Calculations on Ba8Ta7TcO16N8 (space group P4mm) with r2SCAN meta-GGA yield a ΔE_f of -2.5 eV/atom.

Calculations on HfTiC2 (space group R-3m) with DFT (PBEsol) yield a ΔE_f of -0.9 eV/atom.

Calculations on HfZr2O (space group Pnna) with r²SCAN+rVV10 yield a ΔE_f of -1.5 eV/atom.

Calculations on Mn₃FeGa₄ (space group P4/mmm) with r2SCAN meta-GGA yield a ΔE_f of -0.2 eV/atom.

Calculations on AgZn₃InS₅ (space group C222₁) with r²SCAN+rVV10 yield a ΔE_f of -0.8 eV/atom.

With r2SCAN meta-GGA, we obtain for HfCoGa (space group P6̄2m) a ΔE_f of -0.5 eV/atom.

With r2SCAN meta-GGA, we obtain for CeNiRu₂B₂ (space group Cmmm) a ΔE_f of -0.6 eV/atom.

As measured, In2Se3 (SOL-A) has a formation enthalpy of -78 kcal/mol (298 K). With HSE06 hybrid DFT, we obtain for γ-diindium triselenide (space group P6₁) a ΔE_f of -0.7 eV/atom.

Calculations on Sc₃O (space group P6₃22) with r2SCAN meta-GGA yield a ΔE_f of -1.6 eV/atom.

With r2SCAN meta-GGA, we obtain for CsScS₂ (space group P6₃/mmc) a ΔE_f of -2.0 eV/atom.

With r2SCAN meta-GGA, we obtain for DyHf4N6 (space group Cmcm) a ΔE_f of -2.0 eV/atom.

Calculations on Er₂MgTe₄ (space group Fd3̄m) with r²SCAN+rVV10 yield a ΔE_f of -1.5 eV/atom.

Calculations on AlSb₇(PO₄)₈ (space group Cm) with rev-vdW-DF2 yield a ΔE_f of -2.0 eV/atom.

With HSE06 hybrid DFT, we obtain for In2Mo3O12 (space group Pbcn) a ΔE_f of -1.9 eV/atom.

With r2SCAN meta-GGA, we obtain for MgIrO₄ (space group P2₁/c) a ΔE_f of -1.5 eV/atom.

Calculations on Y₇V₈TcO₃₂ (space group I4̄) with r2SCAN meta-GGA yield a ΔE_f of -3.1 eV/atom.

With HSE06 hybrid DFT, we obtain for lithium ditungstate (Li₂W₂O₇) (space group P1̄) a ΔE_f of -2.2 eV/atom.

Calculations on Zn₅In₂S₈ (space group I4̄m2) with r2SCAN meta-GGA yield a ΔE_f of -0.9 eV/atom.

Calculations on Sc₁₇TiMo₃O₃₆ (space group P1) with r2SCAN meta-GGA yield a ΔE_f of -3.5 eV/atom.

Calculations on TaAl₁₅Sb₁₂As₄ (space group R3m) with r²SCAN+rVV10 yield a ΔE_f of -0.2 eV/atom.

Calculations on Sr₁₅Ni₁₆VO₄₈ (space group P1) with r²SCAN+U yield a ΔE_f of -1.8 eV/atom.

Calculations on ErAl₂Si₂ (space group P3̄m1) with DFT (PBEsol) yield a ΔE_f of -0.4 eV/atom.

Calculations on BiNb₁₅N₂₀ (space group Cm) with r2SCAN meta-GGA yield a ΔE_f of -1.0 eV/atom.

Calculations on Li5Ir3 (space group Fmmm) with r2SCAN meta-GGA yield a ΔE_f of -0.2 eV/atom.

Calculations on CaLaMgTaO₆ (space group Pc) with r2SCAN meta-GGA yield a ΔE_f of -3.4 eV/atom.

With HSE06 hybrid DFT, we obtain for HgCd₂Se₂S (space group Cmc2₁) a ΔE_f of -0.6 eV/atom.

Calculations on MnCu₈ (space group I4/mmm) with r2SCAN meta-GGA yield a ΔE_f of 0.0 eV/atom.

With r²SCAN+U, we obtain for Li₁₆Mn₇MoTe₈O₄₈ (space group R3) a ΔE_f of -1.8 eV/atom.

As measured, Y5Ge3 (P63/mcm) has a formation enthalpy of -719 kJ/mol (give or take 0.052, at 298 K). Calculations on Y₅Ge₃ (space group P6₃/mcm) with revTPSS yield a ΔE_f of -0.9 eV/atom.

Calculations on Ag₂CuAsO₄ (space group P1) with r2SCAN meta-GGA yield a ΔE_f of -0.8 eV/atom.

With r²SCAN+rVV10, we obtain for CrBr₂Cl (space group C2/m) a ΔE_f of -1.2 eV/atom.

Measurements on W10O29 (P2/m) find a formation enthalpy of -16200 kJ/mol for W20O58 (monoclinic). With r²SCAN+U+rVV10, we obtain for W10O29 (space group P2/m) a ΔE_f of -2.2 eV/atom.